- rhombohedral Al₄P₃As (R3m), -1% strain applied along the [112̄0] axis: WC directionally averaged hole effective mass (harmonic mean) 0.369 m0
- orthorhombic ZrSc₂As₂Se₂ (Pmmm): DFT (LDA) lattice parameter a 5.281 angstrom, unit-cell edge length b 5.294 angstrom, c-axis lattice parameter 5.309 angstrom, calculated density 5.470 g/cm3, average distance from each atom to its closest neighbor 2.642 angstrom, minimum distance from Sc to its nearest neighbors 2.641 angstrom
- hexagonal GaB₅N₆ (P6̄2m): r²SCAN+D3(BJ) V/N 9.6 Å³/atom
- monoclinic In₂SeS (P2₁/m): PET-OMAD-S+D3(BJ) (machine-learned potential) minimum optical phonon frequency ω_min at the Γ point (imaginary modes negative) 31.56 1/cm
- InN (F-43m), +2% uniaxial strain along [111]: DFT (LDA) (remark: without LO-TO splitting) highest-frequency Γ mode without LO–TO splitting 462 1/cm [measured: InN (F-43m): highest zone-centre phonon 457 cm⁻¹ (film, Raman scattering)]
- Cd2Al3GaS8 (C2), +3% biaxial strain in the (010) plane: DFT-r2SCAN electron effective mass m* 0.26 m0
- zinc-blende ZnTe, at 2 GPa: DFT-PBE (remark: without LO-TO splitting) highest-frequency Γ mode without LO–TO splitting 182 1/cm [measured: ZnTe (zinc blende, F-43m) at ambient pressure: highest zone-centre phonon 177 cm⁻¹ (single crystal, 300 K, off-resonance Raman)]
- monoclinic W₂Ta₃C₅ (C2/m): optB88-vdW DOS near EF (about ±0.2 eV) 0.390 states/eV per atom